Computed values

CoCd3O4 (Pmmm)
functional: GGA-PBEsol
net magnetic moment μ: 0.00 μB/atom

TiPdIn (Cmcm)
functional: AM05
net magnetic moment μ: 0.15 μB/atom

tetragonal BaVNiP2 (#119), biaxial ε_∥ = -0.8%, (110) plane
functional: GGA-PBEsol
net magnetic moment μ: 0.19 μB/atom

orthorhombic FeF4 (#65), +0.75% uniaxial strain parallel to [100]
functional: rVV10
remark: not the ground state
net magnetic moment μ: 0.00 μB/atom

tetragonal AgFeSe2 (#122), at the lattice parameters of AgFeS2
functional: HISS
net magnetic moment μ: 0.00 μB/atom

rhombohedral BiFeO3 (R3c), -1.5% uniaxial strain along [0001]
functional: DD-PBE0
net magnetic moment μ: 0.00 μB/atom
experiment: BiFeO3 (perovskite): saturation moment per atom 0.01 μB (in a saturating field, 5 K, weak ferromagnetism of canted antiferromagnet, epitaxial film, SQUID magnetometry)

Ba2LaRuO6 (R-3)
functional: PBEsol+SOC
remark: not the ground state
net magnetic moment μ: 0.30 μB/atom

tetragonal YCo2P2 (#139), biaxial ε_∥ = -2.4%, (100) plane
functional: r²SCAN
net magnetic moment μ: 0.31 μB/atom

Li2MnSnSe4 (I-4)
functional: SCAN
net magnetic moment μ: 0.00 μB/atom

BaLaCoO4 (I4mm)
functional: r²SCAN
net magnetic moment μ: 0.42 μB/atom

Mg2CoPtCu4 (I4/mmm)
functional: WC
remark: not the ground state
net magnetic moment μ: 0.12 μB/atom

monoclinic GdY3O4F4 (#8)
functional: HSE
net magnetic moment μ: 0.58 μB/atom

orthorhombic V2TiO5 (#63)
functional: r²SCAN
net magnetic moment μ: 0.50 μB/atom

tetragonal LaCo2Sn2B (#123), at the lattice parameters of LaCo2Ga2B
functional: optB88-vdW
net magnetic moment μ: 0.14 μB/atom

tetragonal Co4Ni6CuAg (#139)
functional: r²SCAN
net magnetic moment μ: 0.95 μB/atom

tetragonal TiAu2 (#139), biaxial ε_∥ = +1.2%, (100) plane
functional: GGA-PBEsol
net magnetic moment μ: 0.11 μB/atom

tetragonal SrMnGe (#129)
functional: optB88-vdW
net magnetic moment μ: 0.70 μB/atom

tetragonal Cr3WSb8 (#89), biaxial ε_∥ = -3.6%, (110) plane
functional: HSE
net magnetic moment μ: 0.88 μB/atom

orthorhombic MnCo3B2 (#42)
functional: r²SCAN
net magnetic moment μ: 1.10 μB/atom

Ta2AlCo5 (C222), +2.4% uniaxial strain along [100]
functional: OFR2
net magnetic moment μ: 0.33 μB/atom

MnHfH6 (R-3m)
functional: WC
net magnetic moment μ: 0.12 μB/atom

trigonal NbReS3Se (#156)
functional: LDA
net magnetic moment μ: 0.00 μB/atom

tetragonal VGeO4 (#82)
functional: HISS
net magnetic moment μ: 0.17 μB/atom

hexagonal ScMnPb (#194)
functional: PBEsol+SOC
net magnetic moment μ: 0.87 μB/atom

monoclinic MgCuF4 (#14)
functional: MS2
net magnetic moment μ: 0.17 μB/atom

tetragonal Ba2CrVSO5 (#107)
functional: GGA-PBEsol
remark: not the ground state
net magnetic moment μ: 0.30 μB/atom

tetragonal VSnO4 (#109)
functional: HSE
net magnetic moment μ: 0.17 μB/atom

trigonal Mn8SeTe7 (#156)
functional: TASK
remark: not the ground state
net magnetic moment μ: 2.50 μB/atom

Pb2Fe2OS2F2 (I4/mmm)
functional: AM05
net magnetic moment μ: 0.87 μB/atom

awaruite (Ni3Fe), biaxial ε_∥ = +1.2%, (001) plane
functional: HSE
net magnetic moment μ: 1.52 μB/atom
experiment: unstrained Ni3Fe (Pm-3m): saturation moment per atom 1.183 μB (magnetic induction)

tetragonal MnGaGe (#129), [110], [001] shear strain component = +0.75%
functional: LDA
net magnetic moment μ: 0.67 μB/atom
experiment: unstrained MnGaGe (P4/nmm): saturation moment per atom 0.5533 μB (4.2 K, saturation magnetization)

trigonal VInSbF6 (#143)
functional: r²SCAN
net magnetic moment μ: 0.33 μB/atom